Simulation summary

| Compound | Symmetry | Case | Theory | Remark | Result | observed |
|---|---|---|---|---|---|---|
| Sr3CuMnO6 | C2/c | temperature: 300, grain: 50, mass of: Cu, mass: 300.0 | Boltzmann equation in r2SCAN+U, with Cu's mass set to 300 | without scattering by spins | r2SCAN+U Boltzmann-transport lattice thermal conductivity κ_lat at 300 K, averaged over x, y and z, with the mass of one element artificially changed 4.04 W/m·K; lattice thermal conductivity along the most conductive direction at 300 K from the Boltzmann transport equation (r2SCAN+U, atomic mass of one element changed) 5.40 W/m·K; lattice thermal conductivity along the least conductive direction at 300 K (BTE, r2SCAN+U, atomic mass of one element modified) 3.00 W/m·K; r²SCAN+U Boltzmann-transport phonon thermal conductivity anisotropy factor (maximum/minimum) at 300 K with one element's atomic mass altered 1.80; directionally averaged lattice thermal conductivity of the isotopically pure crystal at 300 K from the Boltzmann transport equation using r²SCAN+U, with an altered atomic mass for one element 4.10 W/m·K; r²SCAN+U phonon BTE thermal conductivity in the a direction at 300 K with a modified mass for one atomic species 4.54 W/m·K | - |
| Zr₃BN | Cmcm | - | r²SCAN | - | volume per atom 15.0 A^3/atom | - |
| Sc₂TeO₆ | P4₂/mnm | - | r²SCAN | - | ρ 4.90 g/cc; signed distance to the hull of all other phases (positive above) 11 meV per atom; cohesive energy of the solid 5.73 eV/atom | - |
| Hf₂MoSi₂ | P4/mbm | - | r²SCAN | - | ρ 10.19 g/cc; signed distance to the hull of all other phases (positive above) -25 meV per atom; cohesive energy of the solid 6.35 eV/atom; DOS at the Fermi level 0.27 per eV per atom | - |
| (201̄)-oriented Ca₄YO(BO₃)₃ surface | Cm | - | r²SCAN | - | surface energy per unit area 0.79 J m⁻² | - |
| anduoite (RuAs₂) | - | temperature: 300 | HSE | - | BTE-calculated κ_latt in the direction of easiest heat flow at 300 K (DFT-HSE06) 48.54 W/m·K; direction-averaged LTC in the isotopically pure limit at 300 K (phonon BTE at the HSE06 level) 46.41 W/m·K; τ_4ph⁻¹/τ_tot⁻¹ for heat-carrying phonons at T = 300 K (HSE06, Boltzmann equation) 4.5 %; cutoff MFP giving half of the total lattice thermal conductivity at 300 K by the BTE with the HSE06 hybrid functional 59.6 nm; phonon thermal conductivity along a at 300 K from the BTE with HSE06 force constants 38.59 W/m·K; lattice contribution to the thermal conductivity along b at 300 K (Boltzmann transport, HSE06 hybrid functional) 39.72 W/m·K | thermal conductivity = 16 W/(m K) (polycrystal, 295 K, laser flash) |
| NiAuBi₂ | P3̄m1 | - | DFT-LDA | - | enthalpy of formation -0.07 eV/atom | - |
| (021)-oriented Bi₃SbTe₂ surface | C2/c | - | r2SCAN+rVV10 | - | surface energy per unit area 0.37 J m⁻² | - |
| (010)-oriented KNiSbO₄ surface | Cm | - | r2SCAN+U | - | surface energy per unit area 1.20 J m⁻² | - |
| Heusler Co2MnSi | Fm-3m | (100) surface | r²SCAN | - | surface energy per unit area 2.63 J m⁻² | - |
| TaNi5Zn2 | I4/mmm | - | GGA-PBEsol | - | volume per atom 11.7 A^3/atom | - |
| Cu₄FeGe₂S₇ | C2 | - | r²SCAN | - | shear modulus 36 GPa; Young's modulus (Y) 94 GPa | - |
| SrCu₅P₂ | R3̄m | - | r²SCAN | - | net magnetic moment μ 0.00 μ_B/atom | - |
| BaSr₂AlO₄F | I4/mcm | - | r2SCAN's bands fitted to HSE06's (with spin-orbit coupling) | - | band gap used in the calculation (HSE06 with spin-orbit coupling) 6.12 eV | - |
| ZrPd | Cmcm | - | r2SCAN, intrinsic part, bands filled at 300 K | - | unconventional spin Hall conductivity (r²SCAN, spin polarisation along the spin flow) 42 ħ/e S/cm; intrinsic spin Hall conductivity calculated with r²SCAN 54 ħ/e S/cm | - |
| (001)-oriented TiWRe surface | P4mm | - | r²SCAN | - | surface energy per unit area 3.23 J m⁻² | - |
| BaZn3Al2 | Cmcm | - | r2SCAN, with independent particles | - | film k at 193 nm 1.88; 193 nm refractive index (RI) of the film 0.48; thickness for OD 3 at 193 nm 63 nm | - |
| Sc₃InSe₆ | R3 | - | r²SCAN | - | ρ 4.87 g/cc; signed distance to the hull of all other phases (positive above) 59 meV per atom; cohesive energy of the solid 4.56 eV/atom | - |
| ordered Mg₀.₅Zn₀.₅TiO₃ | R3 | - | r²SCAN | - | ρ 4.55 g/cc; signed distance to the hull of all other phases (positive above) 4 meV per atom; cohesive energy of the solid 5.91 eV/atom | - |
| DyFe2B2 | Fddd | - | r²SCAN | - | K0 164 GPa | - |
| KSbB₂O₆ | Cc | - | r²SCAN | - | κ_lat along the a axis at 300 K from the phonon Boltzmann equation in r2SCAN 1.52 W/m·K; κL along b at 300 K (r2SCAN, phonon BTE) 1.68 W/m·K; c-axis κ_lat at 300 K from first-principles Boltzmann transport (r²SCAN) 2.36 W/m·K; phonon MFP at 50% of cumulative κL at 300 K from the Boltzmann transport equation with r2SCAN 12.6 nm; isotopically pure average lattice thermal conductivity at 300 K (r2SCAN, BTE) 1.94 W/m·K; r2SCAN BTE 4ph share of heat-carrying phonon scattering at T = 300 K 35.8 % | - |
| Pb₂Sb₂Te₄S | P3̄m1 | temperature: 600, bands: hse06, carriers: electrons, doping: 19 | AMSET without the carriers' screening of phonons (r2SCAN's bands fitted to HSE06's, with spin-orbit coupling) | - | thermoelectric power from AMSET for 10¹⁹ electrons/cm³ at 600 K -155 uV/K; AMSET power factor at 600 K and optimal electron doping 13.5 μW/(cm K²); (S²σ)_max along the best-performing axis (n-type, T = 600 K, AMSET) 28.1 μW/(cm K²); thermoelectric power factor (PF) anisotropy ratio, best/worst axis, with electron doping optimised for the best axis (AMSET, T = 600 K) 1.6; maximum n-type thermoelectric figure of merit at 600 K for an assumed κL 0.28 | - |
| K₅NaNi₅(P₂O₇)₄ | P1 | - | r2SCAN+U | - | shear modulus 31 GPa; Young's modulus (Y) 78 GPa | - |
| (011)-oriented LiBaYTe₃ surface | Cmcm | - | r²SCAN | - | surface energy per unit area 0.35 J m⁻² | - |
| Ti6C2O | C2/m | - | r²SCAN | - | K0 174 GPa | - |
| Li2BaMg(PO4)2 | P-3 | (10-11) surface | r²SCAN | - | surface energy per unit area 0.84 J m⁻² | - |
| MgHg₂Te₃ | Cc | - | AMSET without the carriers' screening of phonons (r2SCAN's bands fitted to HSE06's, with spin-orbit coupling) | - | n-type carrier mobility at 900 K computed with AMSET 132 cm²/Vs; AMSET power factor at 900 K and optimal electron doping 3.8 μW/(cm K²); thermoelectric power from AMSET for 10¹⁹ electrons/cm³ at 900 K -151 uV/K; maximum n-type thermoelectric figure of merit at 900 K for an assumed κL 0.28; electron drift mobility along the second-best axis at T = 900 K from AMSET 131 cm²/Vs; electron POP scattering rate at 900 K (undoped crystal) 114.3 per ps | - |
| Ga₄SnSb₂Se | I4̄2m | - | r²SCAN | - | κ_lat along the a axis at 300 K from the phonon Boltzmann equation in r2SCAN 10.34 W/m·K; κL along b at 300 K (r2SCAN, phonon BTE) 10.34 W/m·K; c-axis κ_lat at 300 K from first-principles Boltzmann transport (r²SCAN) 8.67 W/m·K; phonon MFP at 50% of cumulative κL at 300 K from the Boltzmann transport equation with r2SCAN 129.8 nm; isotopically pure average lattice thermal conductivity at 300 K (r2SCAN, BTE) 9.95 W/m·K; r2SCAN BTE 4ph share of heat-carrying phonon scattering at T = 300 K 11.7 % | - |
| CoOs3 | I4/mmm | - | r²SCAN | the magnetic order is undecided | largest site-resolved magnetic moment 2.02 μB; μ_0M_s 0.00 T; magnitude of the spin polarization at the Fermi level 0.00 %; lowest energy among non-FM spin configurations, referenced to FM -36 meV per magnetic atom | - |
| Zr5Sb3S | P63/mcm | (0001) surface | GGA-PBEsol | - | surface energy per unit area 1.35 J m⁻² | - |
| (101)-oriented SrPd₂Au₄ surface | I4/mmm | - | r²SCAN | - | surface energy per unit area 1.00 J m⁻² | - |
| ErMgAg | P6̄2m | - | r²SCAN | - | shear modulus 21 GPa; Young's modulus (Y) 58 GPa | - |